DFT results

SnGe2Si3N8 (Pm, monoclinic), uniaxial [010] strain of -2% by DFT-PBE → lattice constant a 7.884 Å, lattice constant b 3.006 Å, lattice constant c 8.011 Å, density 4.552 g/cm³, mean distance to the nearest neighbour 1.787 Å, shortest distance from Sn to its first shell of neighbours 1.972 Å
NiPSe3 (R3, rhombohedral), ε_biax = +0.75% in the (0001) plane by r²SCAN+rVV10 → lattice constant a 6.186 Å, lattice constant c 19.60 Å, density 5.010 g/cm³, mean distance to the nearest neighbour 2.275 Å, shortest distance from Ni to its first shell of neighbours 2.564 Å, longest distance from Ni to its first shell of neighbours 2.566 Å
FeY2TbGe2 (Pnma, orthorhombic) by DFT-PBE → lattice constant a 11.56 Å, lattice constant b 4.158 Å, lattice constant c 11.24 Å
NbAlAs2Cl2 (P2/m, monoclinic) by PBE+D3(BJ) → lattice constant a 6.080 Å, lattice constant b 3.011 Å, lattice constant c 6.649 Å, density 4.690 g/cm³, mean distance to the nearest neighbour 2.533 Å, β of the conventional cell 97.81 °
CsTlNb2O7 (P4/mmm), at 4 GPa by DFT-PBEsol → lattice constant a 3.816 Å, lattice constant c 11.10 Å, density 6.526 g/cm³, mean distance to the nearest neighbour 2.089 Å, shortest distance from Nb to its first shell of neighbours 1.774 Å, longest distance from Nb to its first shell of neighbours 1.956 Å
WNbTe4 (P-6m2, hexagonal) by rev-vdW-DF2 → lattice constant a 3.601 Å, lattice constant c 13.89 Å, density 8.382 g/cm³, mean distance to the nearest neighbour 2.770 Å, shortest distance from Te to its first shell of neighbours 2.748 Å, longest distance from Te to its first shell of neighbours 2.793 Å
orthorhombic perovskite TiCaO3, uniaxial [001] strain of +0.5% by DFT-PBEsol → lattice constant a 5.422 Å, lattice constant b 7.576 Å, lattice constant c 5.357 Å, density 4.103 g/cm³, mean distance to the nearest neighbour 2.024 Å, shortest distance from Ca to its first shell of neighbours 2.325 Å; vs experimental value: TiCaO3 (orthorhombic GdFeO3-type perovskite, Pnma): a = 5.38, b = 5.443, c = 7.641 Å (single crystal, 300 K, Pbnm setting, single-crystal X-ray diffraction, on the paper's own axes); unstrained TiCaO3 (perovskite, Pnma): density = 4.03 g/cm³ (293 K)
VTaS5 (Pm, monoclinic), at 1.5 gigapascals by DFT-PBEsol → lattice constant a 4.562 Å, lattice constant b 4.084 Å, lattice constant c 7.300 Å, density 4.792 g/cm³, mean distance to the nearest neighbour 2.276 Å, shortest distance from S to its first shell of neighbours 2.198 Å
ScNbSi4 (F222) by DFT-PBEsol → lattice constant a 4.910 Å, lattice constant b 8.402 Å, lattice constant c 8.752 Å, density 4.603 g/cm³, mean distance to the nearest neighbour 2.589 Å
PbBr2 (Cmce, orthorhombic), ε_biax = -1% in the (001) plane by rev-vdW-DF2 → lattice constant a 4.416 Å, lattice constant b 7.466 Å, lattice constant c 13.12 Å, density 5.634 g/cm³, mean distance to the nearest neighbour 3.045 Å, shortest distance from Pb to its first shell of neighbours 3.045 Å; vs experimental value: unstrained PbBr2 (Pnma): density = 6.66 g/cm³ (298 K)
NaTl-type CdLi (Fd-3m, cubic) by DFT-PBE → lattice constant a 6.718 Å, density 5.230 g/cm³, mean distance to the nearest neighbour 2.909 Å; vs experimental value: a = 6.701 Å (NaTl type (B32))
O3-NaScO2 (R-3m), -1.2% uniaxial strain along [0001] by DFT-PBE → lattice constant a 3.189 Å, lattice constant c 16.23 Å, density 3.481 g/cm³, mean distance to the nearest neighbour 2.221 Å, shortest distance from O to its first shell of neighbours 2.148 Å, longest distance from O to its first shell of neighbours 2.148 Å; vs experimental value: unstrained NaScO2 (R-3m): a = 3.166, c = 16.27 Å (diffraction)
NiRbPO4 (Pna21, orthorhombic) by PBE+U → lattice constant a 8.995 Å, lattice constant b 9.251 Å, lattice constant c 5.361 Å
TlBiSe2 (R-3m), -2.4% biaxial strain in the (0001) plane by DFT-PBEsol → lattice constant a 4.139 Å, lattice constant c 22.80 Å, density 8.416 g/cm³, mean distance to the nearest neighbour 2.993 Å, shortest distance from Tl to its first shell of neighbours 3.184 Å, longest distance from Tl to its first shell of neighbours 3.184 Å; vs experimental value: unstrained TlBiSe2 (rhombohedral, R-3m): a = 4.24, c = 22.33 Å (hexagonal axes)
Hf4AlSiC2 (Pm), at 20 GPa by DFT-PBEsol → lattice constant a 4.858 Å, lattice constant b 3.143 Å, lattice constant c 7.371 Å, density 11.84 g/cm³, mean distance to the nearest neighbour 2.231 Å
C15 ZrV2 (Fd-3m) by DFT-r2SCAN → lattice constant a 7.331 Å, density 6.510 g/cm³, mean distance to the nearest neighbour 2.741 Å, shortest distance from Zr to its first shell of neighbours 3.039 Å, longest distance from Zr to its first shell of neighbours 3.175 Å; vs experimental value: a = 7.439 Å (C15), density = 6.4 g/cm³